When CsAlSe2 (Ama2) is calculated with N12-SX (remark: doubtful), the direction-averaged hole mass mh (harmonic mean) is 2.148 mₑ.
When BaGe2 (Cmmm) is calculated with r2SCAN meta-GGA, the cell volume per atom is 28.6 Å³/atom. In experiments on BaGe2 (I41/amd), the volume is 27.93 Å³/atom (diffraction).
We ran HSE06 hybrid DFT on a P-for-N substitution (next to 6 Ti) in Ti4NbCN4 (R-3m) (25% P doping) and found that its density of states N(E) averaged over approximately EF ± 0.4 eV is 0.315 states/eV per atom.
When Mn substituting for Ni in 2H-BaNiO3 (P63/mmc) (1 in 12) is calculated with PBEsol+DMFT, the largest persistent d-electron local moment in the paramagnet is 2.846 μB and the maximum short-time (τ = 0) d-shell moment is 3.075 μB.
We ran r2SCAN+rVV10 on the (100) surface of CaWO4 (I41/amd) (11.0 Å film) and found that its calculated minimum direct band gap is 4.869 eV.
When the (100) surface of LaCuAuGe2 (I-4m2) (8.5 Å film) is calculated with r2SCAN+rVV10+SOC, the density of states N(E) averaged over approximately EF ± 0.2 eV is 0.414 states/eV per atom.
When ordered In0.2Ga0.6Al0.2P (Cm) is calculated with r2SCAN+D4, the cell volume per atom is 21.1 Å³/atom.
We ran r2SCAN meta-GGA on a Ti4SnTe8(001) slab (F-43m) (16.9 Å thick film) (remark: doubtful) and found that its E_vac − EF is 4.83 eV.
When Li substituting for Pt (next to 3 Pt and 3 Te) in Pt2Te3 (C2/m) (1 in 12) is calculated with HSE06 hybrid DFT, the density of states N(E) averaged over approximately EF ± 0.4 eV is 0.285 states/eV per atom.
We ran DFT (PBEsol) on a (110)-oriented slab of Pd8ZnIn2 (about 12 Å thick, orientation given in the ordered crystal's axes, with mercury in place of the outermost indium) and found that its density of states N(E) averaged over approximately EF ± 0.2 eV is 0.518 states/eV per atom.
When Pd6SnTe2 (P31m) is calculated with HSE06 hybrid DFT, the density of states N(E) averaged over approximately EF ± 0.4 eV is 0.367 states/eV per atom.
We ran r2SCAN meta-GGA on a Bi-for-Ta substitution in L12 TaCo3 (Pm-3m) (1/8 substitution) and found that its lattice constant a is 3.618 Å, its avg. dopant–NN distance (12 neighbors) is 2.612 Å and its volume change per atom is 1.453 %.
When triclinic CuWO4 is calculated with HSEsol (remark: not the ground state; doubtful), the calculated largest spacing between adjacent energy levels near the Fermi level is 2.758 eV. Experiment gives it a band gap of 2.25 eV.
When a neutral missing Ga atom in GaAlBAs3 (Imm2) (54-atom supercell) is calculated with HSE06 hybrid DFT, the calculated largest spacing between adjacent energy levels near the Fermi level is 0.873 eV and the calculated HOMO-LUMO gap is 0.000 eV.
We ran DFT (PBEsol) on neutral Ag on the Cu site (site 2 of 3) in AgCu7 (Cmmm) (32-atom supercell) and found that its density of states N(E) averaged over approximately EF ± 0.4 eV is 0.290 states/eV per atom.
When a Li-for-Ti substitution in CaTi2O4 (Cmcm) (1/12 substitution) is calculated with DFT (PBEsol), the density of states N(E) averaged over approximately EF ± 0.4 eV is 0.370 states/eV per atom.
We ran r2SCAN+rVV10 on a Se-for-N substitution in Ga4NP2As (Pm) (1/4 substitution) and found that its substitutional energy is -0.71 eV.
When a neutral missing W atom (site 2 of 3) in TaW5Mo4 (P4/mmm) (40-atom simulation cell, with respect to the elemental phases) is calculated with r2SCAN meta-GGA, the formation enthalpy is 3.58 eV.
When a (10-10)-oriented slab of La2Pd6Al (about 10 Å thick, orientation given in the ordered crystal's axes, with lutetium in place of the outermost lanthanum) is calculated with r2SCAN meta-GGA, the density of states N(E) averaged over approximately EF ± 0.2 eV is 0.362 states/eV per atom.
We ran DFT-LDA on the (10-10) surface of La3ZnIn2 (P-3m1) (9.4 Å film) and found that its density of states N(E) averaged over approximately EF ± 0.2 eV is 0.911 states/eV per atom.
When the (110) surface of LiGaSi (F-43m) (4.1 Å film) is calculated with HISS, the calculated minimum direct band gap is 1.017 eV.
When AgTeCl3F3 (Fmm2) is calculated with r2SCAN meta-GGA (remark: doubtful), the average F nearest-neighbor distance is 1.984 Å.
We ran rVV10 on an atomically thin sheet of SiTe2 (P21/c) (1L) and found that its IP is 5.14 eV.
We ran r2SCAN+SOC on a neutral missing Au atom (5-fold site) in Ba2PdAu3Zn4 (P-4m2) (30-atom simulation cell, with respect to the elemental phases) (remark: doubtful: it includes the strain energy of another functional's geometry) and found that its formation enthalpy is 1.73 eV.
We ran HISS on an atomically thin sheet of Ti2MnTe6 and found that its E_vac − EF is 5.38 eV.
We ran r2SCAN meta-GGA on substitutional In in fcc Co (1/27 substitution) and found that its density of states N(E) averaged over approximately EF ± 0.4 eV is 0.712 states/eV per atom, its spin polarization near the Fermi level is -67.95 %, its net magnetic moment of the simulation cell (spin only) is 47.37 μB and its largest atomic spin magnetic moment is 1.948 μB.
We ran PET-OMat-S (machine-learned potential) on V6FeIr (Pm-3) and found that its cell volume per atom is 13.1 Å³/atom.
We ran DFT-LDA on a Ru-for-Ti substitution in Ruddlesden-Popper Sr2TiO4 (1/5 substitution) and found that its net magnetic moment of the simulation cell (spin only) is 2 μB and its largest atomic spin magnetic moment is 1.298 μB.
We ran rev-vdW-DF2 on Sr4NiPt11Ga16 (I4mm) and found that its density of states N(E) averaged over approximately EF ± 0.4 eV is 0.433 states/eV per atom.
We ran TM on a Pd8Sn(110) slab (I4/mmm) (5.9 Å thick film) and found that its density of states N(E) averaged over approximately EF ± 0.2 eV is 1.217 states/eV per atom.
When a Co2NiAgAl4(100) slab (Cmmm) (12.1 Å thick film) is calculated with PET-OMat-S (machine-learned potential), the surface energy σ is 1.70 J m⁻².
When NbRh2Al (P4/mmm) is calculated with DFT (PBEsol), the density of states N(E) averaged over approximately EF ± 0.4 eV is 0.530 states/eV per atom.